DFT (PBEsol) predicts that Sr2CrReO6 [Fm-3m] (remark: doubtful) has a lattice parameter a of 7.728 Å, a density ρ of 7.333 g/cm3 and a ⟨d$_{NN}$⟩ of 2.078 Å. When it is measured, a = 7.815 Å (powder, X-ray diffraction).